Computed values

In experiments on MoSi2 (I4/mmm), the shear modulus is 191 GPa and the Young's modulus is 407 GPa (ceramic, sintered). Within r2SCAN, hexagonal molybdenum disilicide is found to have a shear modulus of 165 GPa and an E of 397 GPa.

Within r2SCAN, the Pd-Ag-Hg compound Pd$_4$Ag$_3$Hg (Pmmm, orthorhombic) is found to have a shear modulus of 30 GPa and an E of 84 GPa.

Ba$_2$SrAu$_2$Al$_2$O$_5$ (I2$_1$2$_1$2$_1$, orthorhombic) was studied in r2SCAN, where its shear modulus equals 36 GPa and its E equals 93 GPa.

orthorhombic InS (Pnnm) was studied in r2SCAN+rVV10, where its shear modulus equals 22 GPa and its E equals 54 GPa.

ordered Hf$_{0.5}$Zr$_{0.5}$Se (P$\bar{6}$m2, hexagonal) was studied in r2SCAN, where its shear modulus equals 80 GPa and its E equals 200 GPa.

Experiment gives NbSi2 (P6222) a shear modulus of 153.2 GPa (single crystal, resonant ultrasound spectroscopy) and a Young's modulus of 362.8 GPa (single crystal, resonant ultrasound spectroscopy). C40 niobium disilicide was studied in PBEsol, where its shear modulus equals 149 GPa and its E equals 354 GPa.

ordered In$_{0.5}$Ga$_{0.5}$S (P2/m, monoclinic) was studied in r2SCAN+rVV10, where its shear modulus equals 20 GPa and its E equals 48 GPa.

Cu$_4$MgTa$_3$O$_{12}$ (copper magnesium tantalum oxide) (R3, rhombohedral) was studied in r2SCAN+U, where its shear modulus equals 93 GPa and its E equals 241 GPa.

Within r2SCAN, Ge2Si (Cmcm) is found to have a shear modulus of 47 GPa and an E of 116 GPa.

Within r2SCAN, Fe$_2$CoP$_6$ (iron cobalt phosphide) (P$\bar{1}$, triclinic) is found to have a shear modulus of 154 GPa and an E of 360 GPa.

LuBN2 (P21) was studied in r2SCAN, where its shear modulus equals 68 GPa and its E equals 179 GPa.

Within r2SCAN, Cu$_2$FeSiSe$_4$ (I$\bar{4}$2m, tetragonal) is found to have a shear modulus of 29 GPa and an E of 76 GPa.